calcium magnesium scandium oxide CaMgSc4O8 (F-43m, #216) / PBE / net magnetic moment: 0.0 μB/atom
In4PbBi5 intermetallic (P3m1, #156) / r2SCAN / net magnetic moment: 0.0 μB/atom
nickel titanium nitride NiTi3N4 (P21/m, #11) / r2SCAN / formation energy: -1.4 eV/atom
Th3O4NH (I-4m2) / r2SCAN / shear modulus: 89 GPa / Young's modulus: 228 GPa
HoAu2 intermetallic (Imma, #74) / PBE / density: 14.19 g/cm³ / energy above competing phases: 110 meV/atom / states at Fermi level: 0.50 per eV per atom
Ba3Nb4O13 (I4/mmm) / a learned potential, which relaxed it where DFT didn't / volume, as a learned potential alone relaxes it: 13.80 Å³ per atom / formation energy, as a learned potential alone relaxes it: -3.074 eV per atom / energy above rivals, as a learned potential alone relaxes it: 99 meV per atom
Gd6ZnAl3 intermetallic (Cmm2, #35) / PBE / largest atomic moment: 7.41 μB / magnetisation: 2.07 T / size of the spin polarisation at Fermi level: 11 % / lead of parallel spins over the best other order: 14 meV per magnetic atom
NdVO3 (Pnma) / r2SCAN+U (remark: 4f levels left out) / calculated least direct gap: 1.38 eV
thallium copper selenide TlCuSe (Cmcm, #63) / r2SCAN / calculated band gap: 0.7 eV; vs experiment: TlCuSe (P4/nmm): band gap = 0.56 eV (polycrystal, doped, Arrhenius fit of Hall carrier density)
spinel Mn2CrO4 (Fd-3m, #227) / r2SCAN+U / formation energy: -2.0 eV/atom
sodium calcium gallium nitride NaCaGaN2 (P2/m, #10) / r2SCAN / electronic permittivity by r2SCAN: 5.85
Ni3Sb4O6F6 (I-43m) / r2SCAN / splitting of the conduction edge between the spins: 0.00 eV
rubidium thallium bromide RbTl4Br5 (C2/m, #12) / r2SCAN / volume: 38 Å³/atom
BaSrI4 (P212121) / r2SCAN+rVV10 / density: 4.66 g/cm³ / energy above competing phases: 22 meV/atom / cohesive energy: 3.66 eV/atom
NaCu3ZrS4 (P-43m) / r2SCAN / bulk modulus: 52 GPa / shear modulus: 14 GPa / Young's modulus: 40 GPa
ScNiBeAl intermetallic (F-43m, #216) / PBE / volume: 14 Å³/atom
mixed-valence perovskite CsAuCl3 / r2SCAN+rVV10 / formation energy: -1.3 eV/atom
thallium yttrium sulfide Tl5YS4 (P2/m, #10) / r2SCAN+rVV10 / shear modulus: 14.9 GPa / Young's modulus: 38.7 GPa
lanthanum lutetium nickel oxide La2Lu2Ni3O9 (C2/m, #12) / r2SCAN / density: 7.93 g/cm³ / cohesive energy: 6.18 eV/atom
lithium indium iodide Li4In3I13 (P-43m, #215) / PBE / volume: 87 Å³/atom
titanium antimonide Ti3Sb (I4/mcm, #140) / PBE / shear modulus: 54 GPa / Young's modulus: 139 GPa
YAgB4S8 (C2, #5) / HSE06 / calculated band gap: 2.9 eV
Li2Th2CAs2 (R-3m, #166) / r2SCAN / net magnetic moment: 0.0 μB/atom
ScTa3Ir2Pt2 intermetallic (Pmmm, #47) / PBE / formation energy: -0.6 eV/atom
MgAu2Sn3Bi3 (R3m) / r2SCAN / formation energy: -0.1 eV/atom
CaP2N4 (Ama2, #40) / r2SCAN / volume: 12 Å³/atom
rubidium lutetium indium bromide Rb2LuInBr6 (P1, #1) / r2SCAN+rVV10 / volume: 36 Å³/atom
K3TaTe4 (I-43m) / PBE / net magnetic moment: 0.0 μB/atom
SrAuBi intermetallic (P-6m2, #187) / r2SCAN / net magnetic moment: 0.0 μB/atom
YNiIn intermetallic (P-62m, #189) / r2SCAN / shear modulus: 33 GPa / Young's modulus: 88 GPa
RaLuCuSe3 (Cmcm) / r2SCAN / density: 7.44 g/cm³ / energy above competing phases: -55 meV/atom / cohesive energy: 4.64 eV/atom
rubidium gadolinium sulfide RbGdS2 (R-3m, #166) / r2SCAN+rVV10 / net magnetic moment: 0.0 μB/atom